Calculated properties

Q: What does r2SCAN+D3(BJ) give for Al2SeSBr2 [P-1, #2] (lattice parameters set to Al2SeSCl2 values) (remark: without LO-TO splitting)?
A: The highest Γ-point phonon frequency is 504 cm⁻¹.

Task: estimate the PET-OMat-S (machine-learned potential) result for Ti2Ni2GeSi [R3m, #160].
Answer: bulk modulus 150 GPa

Task: estimate the DFT-HSE06 result for La2Cd4Zn2GaSn [C222, #21] (remark: without LO-TO splitting).
Answer: highest Γ-point phonon frequency 193 cm⁻¹

Q: What does HSEsol give for Mo2Ti3Mn [R-3m] (remark: doubtful: the k-mesh, or the interpolation on it, may be too coarse)?
A: The density of states within about 0.2 eV of the Fermi energy is 0.599 states/eV per atom.

Q: What does HSE06+BSE give for RbSrCaO6I [R3, #146]?
A: The binding energy of the first direct exciton is 1.762 eV and the index of refraction n at a wavelength of 589 nm accounting for electron-hole attraction is 1.863.

Q: What does DFT (LDA) give for Hf2WAg [P4/mmm, #123]?
A: The atomic volume is 17.9 Å³ per atom.

Q: What does DFT-r2SCAN give for YAg2Al [Fm-3m, #225]?
A: The electrical resistivity at 300 K is 26.8 uOhm cm.

Task: estimate the r2SCAN+SOC result for zinc blende InP.
Answer: atomic volume 25.7 Å³ per atom
In the lab, it shows a volume of 25.41 Å³/atom (diffraction).